Measurements on B2 W1 (P6/mmm) find a volume of 8.03 Å³/atom (diffraction). At the BEEF-vdW level, rhombohedral B2 W1 in R-3m, rhombohedral shows an average volume per atom of 9.2 A^3/atom.

At the DFT (LDA) level, Mg2AgSb in Fm-3m (remark: without LO-TO splitting) shows a highest-frequency Γ mode without LO–TO splitting of 201 cm^-1.

According to DFT-r2SCAN, tetragonal Ge1 Sb4 Si1 Zn2 in I-42m, tetragonal has an average volume per atom of 28.0 A^3/atom.

According to rVV10, monoclinic Hf2 S2 Se4 Ti1 in C2/m, monoclinic (remark: doubtful: the gap is so narrow that the bands may be crossed or inverted) has a computed band gap of 0.09 eV.

At the DFT (LDA) level, trigonal Bi1 I1 Te1 in P3m1, trigonal shows an average volume per atom of 36.1 A^3/atom.

At the PET-OMAD-S+D3(BJ) (machine-learned potential) level, TaTe2H in R3m (remark: without LO-TO splitting) shows a highest-frequency Γ mode without LO–TO splitting of 1058 cm^-1.

According to PET-MAD-S 1.6 (machine-learned potential), tetragonal Ca1 In5 Li1 in P4/mmm, tetragonal has a Voigt–Reuss–Hill shear modulus of 18.50 GPa, a Hill Young's modulus EH of 47.35 GPa, a C11 of 60.80 GPa, a C12 of 12.82 GPa, a C13 of 29.64 GPa and a C33 of 59.63 GPa.

As measured, YC2 (I4/mmm) has a volume of 13.95 Å³/atom (diffraction). At the DFT-r2SCAN level, α-YC2 shows an average volume per atom of 13.9 A^3/atom.

At the LAK level, tetragonal Ag1 Cu1 Hf1 in I4mm, tetragonal shows an average volume per atom of 17.6 A^3/atom.

At the DFT-r2SCAN level, monoclinic Ag1 Cu1 S6 Sc2 Sn2 in Cm, monoclinic (+2% uniaxial deformation along [100], cell otherwise fixed) shows a lowest zone-centre optic mode frequency (negative when imaginary) of 23.28 cm^-1, a relative permittivity εr (electronic contribution, averaged over directions) of 9.372 and an orientationally averaged refractive index in the long-wavelength limit of 3.061.

At the DFT-HSE06 level, orthorhombic Cu1 Pt2 W1 in Pmmm, orthorhombic shows a formation energy of -0.21 eV atom⁻¹.

According to PET-OMAD-S (machine-learned potential), tetragonal Ge1 Mg1 Na2 Te4 in I-42m, tetragonal (remark: without LO-TO splitting) has a highest-frequency Γ mode without LO–TO splitting of 259 cm^-1.

At the DFT-PBEsol level, orthorhombic Hf3 N4 Zr1 in Pmm2, orthorhombic shows an intrinsic resistivity at 300 K of 15.0 μΩ·cm.

At the WC level, rhombohedral Al1 La1 Pd2 in R-3m, rhombohedral shows a density of electronic states g(E) within roughly 0.2 eV on either side of the Fermi level of 0.540 states/eV per atom and a ⟨vF⟩ of 5.290 10⁵ m/s.

According to HSE12, tetragonal Bi2 Cd1 Cs2 Sr1 in P-4m2, tetragonal has a CBM effective mass of 0.11 m0.

At the PET-MAD-S 1.6 (machine-learned potential) level, cubic F6 Pd1 Tl2 in Fm-3m, cubic (-1.5% axial strain in the [110] direction) shows a total energy per atom referenced to zero strain of 0.337 meV/atom and a uniaxial stress (+ tensile, − compressive) of -0.402 GPa.